First-principles data

formula  symmetry  system  theory  volume [Å3/atom]  lab value
Tl2Ba2CuO6  I4/mmm  -1.5% biaxial strain in the (100) plane  LDA  14.9  unstrained Tl2Ba2CuO6 (Cmce): volume 15.87 Å³/atom (diffraction)